First-principles data

Experimentally, NbS2Cl2 (C2/m) has a volume of 21.90 Å³/atom (diffraction). When NbS2Cl2 in #12 is calculated with MACE-MPA-0+D3(BJ) (machine-learned potential), the atomic volume is 21.7 A^3/atom.

In experiments on unstrained CsF (rocksalt, Fm-3m), the band gap is 9.9 eV. We ran HSE06@PBE on rock-salt CsF in Fm-3m (+3% biaxial strain in the (001) plane) and found that its theoretical band gap is 7.21 eV.

Measurements on SnO2 (P42/mnm) find a volume of 11.91 Å³/atom (diffraction). We ran GGA-PBEsol on fluorite-type SnO2 in Fm-3m and found that its atomic volume is 11.0 A^3/atom.

When In4AlGaSe3S3 in #8 ((001)-plane biaxial strain: -2%) is calculated with SevenNet-l3i5+D3(BJ) (machine-learned potential) (remark: doubtful: it relaxed to a cell whose proportions differ from the given one's by over 8%), the atomic volume is 22.3 A^3/atom.

We ran GGA-PBE on Al3GaN4 in #12 (pressurized to 6 GPa) and found that its lattice parameter a is 9.603 angstrom, its unit-cell parameter b is 2.895 angstrom, its length of lattice vector c is 5.016 angstrom, its density is 4.999 g cm⁻³, its ⟨dNN⟩ is 2.030 angstrom and its average of the 6 shortest interatomic distances from the Al site is 2.036 angstrom.

We ran vdW-DF-cx on Mn4Bi3As in #187 (same cell size and shape as Mn4Sb3As) and found that its net spin moment is 1.55 μ_B/atom.

We ran r²SCAN+rVV10 on SnGe2Sb2Se6 in #160 and found that its N(E) within ~0.4 eV of EF is 0.165 states/eV per atom.

When ScInAlN3 in #156 is calculated with AM05, the theoretical band gap is 1.61 eV.